First-principles data

* Al2 Cu1 Ni1 in #8, neutral vacant aluminum site (Va_Al) (next to 9 Al and 3 Ni), 36-atom cell: DFT (LDA) DOS within ~0.4 eV of E_F 0.551 states/eV per atom
* AgHgSCl in Pmma: BEEF-vdW electron band mass 0.37 m_e
* Br2 Cs1(110) surface in #139, 13.8 Å film: HISS+SOC computed minimum direct energy gap 3.522 eV
* ordered GeS0.2Se0.6Te0.2(11-20) surface in #160, 5.9 Å film: DFT-PBEsol CBM depth below vacuum 4.27 eV
* ScInTiZnN in Pmmm: DFT-PBEsol DOS within ~0.4 eV of E_F 0.646 states/eV per atom, ΔE_mix vs. P4/mmm Sc2TiZnN and P4/mmm In2TiZnN -53.91 meV/atom
* Bi2 O1 S2 in #72: hybrid DFT (HSE06) computed largest gap near E_F 1.855 eV, computed HOMO-LUMO energy gap ΔE_HL 1.855 eV; vs experiment: Bi2 O1 S2 (P4/nmm): optical gap 0.99 eV (from a Tauc plot that assumes a direct transition, at an unstated temperature, by diffuse reflectance, on a powder)
* In8 N5 P3 in #6, lead dopant on an indium site (Pb_In) (site 5 of 8), 1 in 16: DFT-PBEsol DOS within ~0.4 eV of E_F 0.131 states/eV per atom
* Cu1 In1 S2(010) surface in #33, 3.9 Å film: HSE06+BSE lowest direct exciton binding energy 1.035 eV, optical gap (lowest bright exciton) 1.255 eV
* Al4 Ga3 N7 in #166, zinc dopant on an aluminum site (Zn_Al) (site 2 of 2), 25% Zn: DFT-PBEsol (remark: doubtful) net magnetic moment of the simulation cell (spin only) 0.381 Bohr magnetons, max. atomic spin moment m_s 0.147 Bohr magnetons
* B1 Ca1 Pt3 in #187, neutral vacant platinum site (Va_Pt), 30-atom cell: HSE12s DOS within ~0.4 eV of E_F 0.163 states/eV per atom
* Mo1 Nb1 O4(100) surface in #119, 4.0 Å film: DFT (r2SCAN) computed band gap E_g 0.00 eV
* Ni1 Pt3 Si4 Zr2 in #115, neutral vacant nickel site (Va_Ni), 40-atom cell: r2SCAN+rVV10 (remark: doubtful: the average over energy may be far from the value at the Fermi level itself, and can even change the other way) DOS within ~0.4 eV of E_F 0.329 states/eV per atom
* CuAl2-type AgIn2: BEEF-vdW DOS within ~0.2 eV of E_F 0.408 states/eV per atom
* stannite Cu2HgGeTe4, thallium dopant on a mercury site (Tl_Hg), 1 in 4: DFT-PBEsol substitution energy E_sub 0.38 eV
* Al1 Au2 Ca1 Ga1 in #129, neutral vacant gold site (Va_Au) (4-fold site), 30-atom cell: DFT (r2SCAN) average nearest-neighbor outward relaxation at the defect site -0.149 Å, largest displacement of a host atom 0.158 Å
* Au7 In1 Sb2 Sn2 in #69, zinc dopant on a gold site (Zn_Au) (6-fold site), 1 in 14: DFT (r2SCAN) (remark: doubtful) substitution energy E_sub 0.33 eV
* Au1 Br5 La4(010) surface in #12, 8.1 Å film: r2SCAN+SOC work function φ 2.87 eV
* SnGe in P21, (100) surface, 12.6 Å film, hydrogen-capped: DFT (r2SCAN) surface energy referenced to the bulk and molecular H2 0.456 J/m2
* famatinite-type Cu3SbSe4, arsenic dopant on a copper site (As_Cu) (site 1 of 2), 1 in 12: hybrid DFT (HSE06) DOS within ~0.4 eV of E_F 0.233 states/eV per atom
* Cu1 La1 Rh1 Y1(110) surface in #216, 9.9 Å film: DFT (r2SCAN) work function φ 2.74 eV
* C1 Sc2 in #164, lithium dopant on a scandium site (Li_Sc), 1 in 18: DFT-PBEsol DOS within ~0.4 eV of E_F 0.751 states/eV per atom
* In5GaAs6 in P3m1: DFT (r2SCAN) unit-cell edge length a 4.259 Å, lattice parameter c 21.06 Å
* ordered Zr0.25Ti0.75FeH in #42: PET-OMat-S (machine-learned potential) formation enthalpy -0.30 eV/atom
* Ba3Pd2Ge4 in C2/m, (110) surface, 15.9 Å film: DFT (r2SCAN) work function φ 2.96 eV
* Al4 Ga2 La1 Pd1 in #123: DFT (r2SCAN) unit-cell edge length a 4.289 Å, lattice parameter c 8.191 Å
* Au7 Pd1 Rh1 in #44: MACE-MPA-0 (machine-learned potential) transverse sound velocity v_t of the polycrystalline aggregate 1.388 km s⁻¹, Debye temperature (elastic) 180.8 K
* Ca5Ag in C2/m: hybrid DFT (HSE06) DOS within ~0.2 eV of E_F 0.805 states/eV per atom
* Co1 Fe1 Ni5 Pt1 in #123, lead dopant on a platinum site (Pb_Pt), 1 in 4: DFT-PBEsol substitution energy E_sub 1.21 eV
* Ge1 Ta1 Y1(100) surface in #129, 10.0 Å film: DFT (LDA) (remark: doubtful: it includes the strain energy of another functional's geometry) surface energy per unit area 2.04 J/m2
* ordered Hg0.4Zn0.6Se0.8Te0.2(010) surface in #160, 4.2 Å film: hybrid DFT (HSE06) computed band gap E_g 2.48 eV
* Mn2 Te3(10-11) surface in #193, 6.1 Å film: hybrid DFT (HSE06) net magnetization 1.60 μB per atom
* Al1 In1 Te3(010) surface in #9, 19.3 Å film: PET-OMAD-S (machine-learned potential) surface energy per unit area 0.33 J/m2